Crystal; Symmetry; Case; measured; Method; Result
PtSeS; P3m1; -; -; HSE06; "calculated least direct gap 1.17 eV; calculated band gap with spin-orbit coupling 0.59 eV"
PtSnS; Pca21; -; PtSnS (orthorhombic): density 10.06 g/cm³ (X-ray density); PBE; "density 9.63 g/cm³; energy above competing phases -80 meV/atom; cohesive energy 4.49 eV/atom"
Rb3SiF7; P4/mbm; -; -; PBE0; calculated band gap 8.6 eV
SnCl2F2; Cmce; -; -; r²SCAN+rVV10; energy of formation -2.0 eV per atom
SrNb2V2O11; Cm; -; band gap 2.01 eV (powder, UV-vis diffuse reflectance); HSE06; calculated least direct gap 3.70 eV
Fe2B; Fddd; -; "Fe2B (I4/mcm): saturation magnetisation 1.51 T (293 K); Fe2B (tetragonal CuAl2-type, I4/mcm): ordered moment 1.9 μB (for Fe)"; PBE; "largest atomic moment 1.86 μB; magnetisation 1.55 T; size of the spin polarisation at Fermi level 14 %; lead of parallel spins over the best other order 91 meV per magnetic atom"
VTc2Ga; Fm-3m; -; -; r2SCAN; net moment 0.0 μB per atom
Ti2Ir2In; P4/mbm; -; -; r2SCAN; net moment 0.0 μB per atom
V5NiGa2; P-4m2; -; -; r2SCAN; "density 7.23 g/cm³; cohesive energy 4.46 eV/atom; states at Fermi level 0.82 per eV per atom"
TlSO3F; P2_1/m; -; -; HSE06; calculated band gap 6.2 eV
BaMn2N2; P-3m1; -; -; r²SCAN+rVV10; energy of formation -0.6 eV per atom
Ho2S3 (holmium(III) sulfide); Pnma; -; -; PBE; bulk modulus 80 GPa
CsPtSn; P-43m; -; -; HSE06; calculated band gap 0.1 eV
Rb2KTlTe4; P-6m2; -; -; r²SCAN+rVV10; volume 43 Å³ per atom
Hf2SiO6; P-1; non-spin-polarized; -; PBE; energy of formation -3.1 eV per atom
NiO(OH); Fdd2; -; -; r2SCAN; "largest atomic moment 1.05 μB; magnetisation 0.40 T; size of the spin polarisation at Fermi level 100 %; lead of parallel spins over the best other order 40.1 meV per magnetic atom"
CrTaO4 (chromium tantalate); I4_1md; -; -; PBE+U; "largest atomic moment 2.47 μB; magnetisation 0.52 T; lead of parallel spins over the best other order 2 meV per magnetic atom"
NaBiMo2O8; I-4; -; -; r²SCAN+rVV10; net moment 0.0 μB per atom
CaPt2Si2; I4/mmm; -; -; r2SCAN; volume 17 Å³ per atom
U2N2Te; I4/mmm; -; density 10.64 g/cm³ ((Na0.25Bi0.75)2O2Cl type, X-ray density); r²SCAN+rVV10; "density 10.96 g/cm³; cohesive energy 6.50 eV/atom"
ThFe2B2; Fddd; -; -; r2SCAN; energy of formation -0.3 eV per atom
Cs4Ba3Mg10P10; I4/mmm; -; -; LAK; volume 27 Å³ per atom
Li2AlCrO4; P2/m; -; -; r²SCAN+U; "largest atomic moment 2.41 μB; magnetisation 0.00 T; lead of parallel spins over the best other order -38 meV per magnetic atom"
Ba2FeTiO6; I4/mmm; -; -; PBE; volume 13 Å³ per atom